LiCdFeF₆ (space group No. 163) | r2SCANh | cell volume per atom: 12.0 Å3/atom
Fe (space group I-43m) | r2SCAN | cell volume per atom: 12.1 Å3/atom [measured: Fe (Im-3m): volume = 11.78 Å³/atom (298 K, diffraction)]
Rb₂Sr₃I₈ (space group No. 12) | r2SCAN | cell volume per atom: 52.9 Å3/atom
Hg₂CdTe₃ (space group No. 9) | r2SCAN+rVV10 | cell volume per atom: 34.7 Å3/atom
Co₃Al (space group No. 225) | r2SCAN | cell volume per atom: 11.3 Å3/atom
MnRh₂O₄ (space group No. 227) | r2SCAN+U | cell volume per atom: 11.5 Å3/atom
monoclinic Ga2S3 (space group Cc) | HSEsol | cell volume per atom: 21.3 Å3/atom [measured: volume = 21.34 Å³/atom (294 K, diffraction)]
NaPr₂RuO₆ (space group No. 14) | r2SCAN+rVV10 | cell volume per atom: 12.9 Å3/atom [measured: volume = 12.89 Å³/atom (diffraction)]
Sr2Au3Ga5 (space group Ibam) | r2SCAN | cell volume per atom: 21.1 Å3/atom
Li₅Ni₅Sn₂O₁₂ (space group No. 5) | r2SCAN+U | cell volume per atom: 9.3 Å3/atom
Y₃NiAlSe₇ (space group No. 173) | r2SCAN | cell volume per atom: 23.4 Å3/atom
alpha2-Ti₃Al | r2SCAN | cell volume per atom: 16.6 Å3/atom [measured: volume = 16.72 Å³/atom (300 K, diffraction)]
Tl₂TeS₃ (space group No. 62) | r2SCAN+rVV10 | cell volume per atom: 27.2 Å3/atom [measured: volume = 27.41 Å³/atom (293 K, diffraction)]
La₂NiCu₃ (space group No. 25) | r2SCAN | cell volume per atom: 20.2 Å3/atom
MgScO(BO₃) (space group No. 26) | r2SCAN | cell volume per atom: 10.2 Å3/atom
Ti4WBi2 (space group I4/mcm) | r2SCAN | cell volume per atom: 21.1 Å3/atom